DFT results

Formula & Space group & System & experiment & Method & Remark & Volume [Å³ per atom] \\
\hline
NbW$_2$Si$_6$ & C222, #21 & - & - & N12 & - & 13.7 \\
SiGe & R3, #146 & - & - & DFT-PBEsol & - & 19.2 \\
LaHf$_2$Zn$_3$In$_6$ & C2/m, #12 & - & - & DFT-PBEsol & - & 20.8 \\
InBrI$_2$ & Cm, #8 & - & - & rVV10 & - & 40.5 \\
Na2Li2SnO4 & C2/m & - & - & DFT-r2SCAN & - & 11.8 \\
SnSiO$_4$ & Pmmm, #47 & - & - & HISS & - & 9.8 \\
ε-dititanium nitride & - & +1.5% uniaxial strain parallel to [110] & unstrained Ti2N (P42/mnm): volume 12.37 Å³/atom (diffraction) & DFT-HSE06 & - & 12.2 \\
PtAg$_2$ & I4/mmm, #139 & - & - & DFT-PBEsol & - & 15.9 \\
zircon-type hafnium silicate & - & - & volume 10.73 Å³/atom (diffraction) & DFT-HSE06 & - & 10.7 \\
LiYF4 & P4/mmm & - & LiYF4 (I41/a): volume 11.93 Å³/atom (diffraction) & DFT-r2SCAN & - & 12.0 \\
B$_5$PAsSb$_3$ & R3m, #160 & under biaxial strain of -1.5% in the (10$\bar{1}$0) plane & - & DFT-PBEsol & - & 15.3 \\
TiZrSnSe$_6$ & R3, #146 & - & - & r2SCAN+rVV10 & - & 25.0 \\
PtPd & Pmmn, #59 & - & - & BEEF-vdW & - & 15.8 \\
LaCo3Pd2 & Cmmm & -1% uniaxial strain along [010] & - & DFT-r2SCAN & - & 16.3 \\
TaTiB$_4$ & P6/mmm, #191 & - & - & DFT-PBEsol & - & 8.7 \\
W$_4$TiC$_5$ & P$\bar{6}$m2, #187 & - & - & DFT-PBEsol & - & 10.3 \\
Cu3Au-type NbIr$_3$ & - & - & volume 14.72 Å³/atom (diffraction) & PET-OMat-S (machine-learned potential) & - & 15.2 \\
Ti$_8$NbVCo$_2$ & I4/mmm, #139 & - & - & MACE-MPA-0 (machine-learned potential) & - & 15.4 \\
Hg$_3$CdSe$_2$Te$_2$ & R3m, #160 & - & - & DFT (LDA) & - & 30.9 \\
MgLaNi2Ga2 & C2/m & - & - & PET-OMat-S (machine-learned potential) & - & 18.3 \\
Cu2MnTiS2Se2 & Fmm2 & - & - & DFT-HSE06 & not the ground state & 21.3 \\
Ni2Al & I4/mmm & - & - & DFT-HSE06 & - & 11.3 \\
KAg$_2$YCl$_6$ & R$\bar{3}$, #148 & - & - & DFT-PBEsol & - & 28.9 \\
Li$_2$CdZnAs$_2$ & R3m, #160 & - & - & PET-MAD-S 1.6 (machine-learned potential) & - & 18.9 \\